At the r2SCAN+rVV10 level, Zr2ZnN [P63/mmc] shows a formation energy of -1.10 eV/atom.
At the optB86b-vdW level, PdCl2 [C2/c, #15] shows a volume per atom of 23.3 Å^3/atom. In experiments on PdCl2 (Pnnm), the volume is 23.33 Å³/atom (diffraction).